DFT results

Ti₆InBi (Pm3̄, No. 200) by r2SCAN+rVV10 (remark: doubtful: it includes the strain energy of another functional's geometry) -> formation energy -0.18 eV/atom
stannite CuMn₂InSe₄, uniaxial strain ε = -0.5% along [110] by r2SCAN+rVV10 -> hole eff. mass (directional harmonic avg.) 1.253 m_e, largest local magnetic moment (spin contribution) 4.328 μ_B, elastic strain energy 0.096 meV/atom, σ (uniaxial, tension positive) -0.256 GPa
Sb₄Te₃ (R3̄m, No. 166) by r2SCAN+D3(BJ) -> V/N 32.0 Å^3/atom; vs expt.: volume 31.50 Å³/atom (293 K, diffraction)
PbNbO₃ (Pm3̄m, No. 221), lattice fixed to that of PbTiO₃ by HSE06 -> calculated VBM–CBM gap 0.00 eV
Cs₂NbBr₂I₄ (I4/mmm, No. 139) by rVV10 -> density of states N(E) averaged over approximately EF ± 0.2 eV 1.133 states/eV per atom
Sc₂BiSbSe₆ (Cm, No. 8) by DD-RSH-CAM -> calculated VBM–CBM gap 1.48 eV
CdMnS2 (Cm), +1% biaxial strain in the (100) plane, other dimensions held by LDA (remark: doubtful) -> me* 1.29 m_e
Fe₁₃Ga₃ (Amm2, No. 38), under 5 GPa pressure by PBEsol -> magnetization M 1.68 μB per atom